First-principles data

formula & space group & system & theory & remark & theoretical bandgap [eV] & expt. \\
\hline
SrAg$_2$S$_2$ & I4/mmm & - & r2SCAN & - & 1.10 & - \\
cubic TiS$_2$ & - & +3.38% shear strain between [001] and [110] & HSE12s & - & 0.19 & TiS2 (P-3m1): band gap 0.3 eV (give or take 0.1, an indirect gap, at an unstated temperature, by angle-resolved photoemission, on a nearly stoichiometric sample) \\
CuAlSiTe$_4$ & I$\bar{4}$ & - & rSCAN & - & 1.31 & - \\
La$_2$FeAlO$_6$ & P4/mmm & - & r2SCAN & - & 0.31 & - \\
SrHfN$_2$O$_8$ & P$\bar{3}$ & - & DD-r²SCANH & - & 7.18 & - \\
wurtzite InSb & - & - & HSE06 & - & 0.30 & InSb (cubic, F-43m): band gap 0.18 eV (300 K) \\
Zr$_2$VNi$_3$ & R$\bar{3}$m & - & HSE06 & - & 0.00 & - \\
TiAgGa & P6$_3$/mmc & +1.5% biaxial strain in the (0001) plane & HSE06 & - & 0.00 & - \\
HfZr$_3$O$_8$ & I$\bar{4}$2m & - & DD-RSH-CAM & - & 6.76 & - \\
BaLaTe$_2$F & P4/nmm & - & rVV10 & - & 0.00 & - \\
CuGeSbSe & R3m & on the lattice of CuGeAsSe & HSE06 & - & 0.00 & - \\
MnNi$_8$Pt$_2$Pd & Amm2 & - & PBEsol & - & 0.00 & - \\
NaMg$_2$AlSeS$_3$ & Cm & +1% biaxial strain in the (010) plane & r2SCAN & - & 3.66 & - \\
SrAg$_2$GeS$_3$Se & P2$_1$ & - & PBEsol & - & 0.23 & - \\
SrAg$_2$SnSe$_4$ & I$\bar{4}$2m & on the lattice of CaAg2SnSe4 & HSE06 & - & 1.67 & - \\
Ca$_2$PbCl$_6$ & P$\bar{3}$1m & +0.75% biaxial strain in the (0001) plane & SOGGA11-X & - & 6.63 & - \\
Fe$_3$Rh$_4$Si & I4/mmm & - & PBEsol+DMFT & - & 0.00 & - \\
V$_2$S$_5$ & Pmmn & - & HISS & - & 1.63 & - \\
Si$_7$C & Pm & on the lattice of Ge7C & r2SCAN & - & 0.00 & - \\
K$_2$ScTlCl$_6$ & R3 & R3 order with 20% unlike pairs & PBEsol & - & 3.45 & - \\
HoSCl & Pmmn & at 8 GPa & rev-vdW-DF2 & doubtful: the cells may be in different spin or electronic states, so their differences needn't come from the stated change & 0.24 & - \\
Fe$_5$Al$_3$ & Cmmm & -0.75% uniaxial strain along [001] & LDA & - & 0.00 & - \\
Ta$_4$W$_5$ & P$\bar{3}$m1 & - & SCAN & - & 0.00 & - \\
MnSiAl$_2$ & I4/mmm & - & HSE12s & - & 0.00 & - \\